Formula & Symmetry & System & Method & Remark & Result & expt. \\
\hline
tetragonal Sn5PbO6 & P4mm & (001) plane strained biaxially by -1.5% & rev-vdW-DF2 & - & energy relative to the unstrained cell 4.428 meV/atom; mean in-plane stress, positive in tension -2.457 GPa & - \\
cubic LiI & Fm-3m & - & revPBE+D3(BJ) & - & volume 24.8 Å³ per atom & volume 27.00 Å³/atom (diffraction) \\
orthorhombic HgO & - & [001]–[100] shear strain: +2.25% & PBE+D3(BJ) & - & lowest optical phonon at the zone centre (negative if imaginary) 35.71 cm⁻¹; mean electronic relative permittivity 6.161; long-wavelength refractive index (mean over directions) 2.482 & unstrained HgO (montroydite, Pnma): refractive index 2.5 (at 589 nm) \\
monoclinic Ag3Mn2Ti4O13 & C2/m & - & r²SCAN & - & calculated gap between filled and empty bands at the mesh's k-points, which can be wider than the band gap (0 if under 0.1 eV) 0.00 eV & - \\
tetragonal IrTiSr2O6 & P4/mcc & - & GGA-PBE & - & formation energy -2.37 eV per atom & - \\
monoclinic B6P5N & Cm & [100]–[010] shear strain: +1.5% & r2SCAN+rVV10 & - & hole mass (harmonic mean over directions) 0.300 m_e & - \\
orthorhombic SnSr2S4 & Ama2 & - & PET-MAD-S 1.6 (machine-learned potential) & - & formation energy -1.67 eV per atom & - \\
monoclinic MoWO4 & Cm & at 2 GPa & PET-OMAD-S+D3(BJ) (machine-learned potential) & - & volume 10.9 Å³ per atom & - \\
monoclinic Co3LiRb2F12 & C2/m & - & PBE+U & - & volume 15.1 Å³ per atom & - \\
tetragonal H & I4/mmm & uniaxial strain ε = +2.4% along [001] & r2SCAN+D3(BJ) & doubtful: it relaxed to a cell whose proportions differ from the given one's by over 8% & energy relative to the unstrained cell -0.358 meV/atom; uniaxial stress, positive in tension 0.049 GPa & - \\
Al2B2N3As & Pmm2 & at 6 GPa & rev-vdW-DF2 & - & hole mass (harmonic mean over directions) 0.326 m_e & - \\
monoclinic W3Nb2C2N3 & Pm & (010) plane strained biaxially by +3% & GGA-PBEsol & - & density of states within about 0.2 eV of the Fermi level 0.165 states/eV per atom & - \\
orthorhombic SnGeSi4 & Imm2 & (001) plane strained biaxially by -2.25% & GGA-PBEsol & without LO-TO splitting & highest zone-center phonon frequency 476 cm⁻¹ & - \\
L12 Ni3Fe & - & (001) plane strained biaxially by +1% & GGA-PBEsol & - & density 9.010 g/cm³; mean distance to the nearest neighbour 2.464 Å; shortest distance from Ni to its first shell of neighbours 2.464 Å; longest distance from Ni to its first shell of neighbours 2.490 Å; strain normal to the (001) plane -1.138 % & - \\
hexagonal Ru6La2SiGe3 & P-6m2 & (0001) plane strained biaxially by -3.6% & GGA-PBE & - & density of states within about 0.4 eV of the Fermi level 0.924 states/eV per atom; mean in-plane stress, positive in tension -9.172 GPa & - \\
trigonal SnGeTe4 & P-3m1 & - & HSEsol & - & calculated band gap 0.00 eV & - \\
rhombohedral GaIn2BiO6 & R3 & - & r²SCAN & - & volume 12.8 Å³ per atom & - \\
Li6PAs & P-6m2 & - & AM05 & - & volume 15.5 Å³ per atom & - \\
rhombohedral Ta2LiKO6 & R3 & - & r²SCAN & - & volume 12.4 Å³ per atom & - \\
Fe3CoMnNi & P4mm & - & GGA-PBEsol & doubtful & volume 10.5 Å³ per atom & - \\
hexagonal NbVSe4 & P-6m2 & (0001) plane strained biaxially by -0.8% & DFT-LDA & - & net magnetic moment 0.13 μB per atom & - \\
SnPbBr4 & P2/m & - & GW (G0W0 from LDA) & - & calculated smallest direct gap 3.249 eV & - \\
Ag & Im-3m & - & TPSS & - & density of states within about 0.2 eV of the Fermi level 0.270 states/eV per atom; mean Fermi velocity 14.00 10⁵ m/s & - \\
monoclinic Mo2WS6 & Cm & (001) plane strained biaxially by +1.5% & GFN1-xTB (tight binding) & - & volume 17.8 Å³ per atom & - \\
monoclinic HfO2 & - & - & vdW-DF-cx & - & mean electron effective mass 1.25 electron masses & - \\
trigonal MgPbSe2 & P3m1 & constrained to the PbCdSe2 lattice & HSE06@PBE & - & calculated band gap 1.59 eV & - \\
tetragonal SnPb3SeTe3 & P4/mmm & uniaxial strain ε = -0.5% along [110] & GGA-PBEsol & - & mean transverse strain 0.022 % & - \\
cubic ZrTiPb2O6 & Fm-3m & - & GGA-PBEsol & - & calculated band gap 2.35 eV & - \\
orthorhombic TaZrSiGe & Pmm2 & - & MS2 & - & volume 17.1 Å³ per atom & - \\
orthorhombic AgIrW2 & Pmm2 & - & MACE-MPA-0 (machine-learned potential) & without LO-TO splitting & highest zone-center phonon frequency 181 cm⁻¹ & - \\
monoclinic Zn2SO4 & P2/c & (001) plane strained biaxially by +0.75% & DFT-LDA & - & volume 13.4 Å³ per atom & - \\
rhombohedral TiMn3Cs2F12 & R-3m & - & PBE+U & - & net magnetic moment 0.28 μB per atom & - \\